DFT results

NaSbSe2 (space group R-3m)
functional: DFT-PBEsol
remark: without LO-TO splitting
top zone-centre optical mode: 190 cm⁻¹

wurtzite-derived beryllium silicon nitride, P = 2.5 GPa
functional: DFT-PBEsol
cell volume per atom: 8.2 A^3/atom
measured: BeSiN2 (Pna21) at ambient pressure: volume 8.36 Å³/atom (diffraction)

W2B (ditungsten boride) (space group I4/mcm), under biaxial strain of +0.75% in the (110) plane
functional: DFT-r2SCAN
cell volume per atom: 12.4 A^3/atom
measured: unstrained W2B (I4/mcm): volume 12.26 Å³/atom (diffraction)

NaTe3V (space group C222_1)
functional: PBEsol+DMFT
largest screened d-shell local moment in the paramagnetic phase: 0.348 μ_B
maximum equal-time d-shell moment: 1.990 μ_B
mass enhancement m*/m: 1.335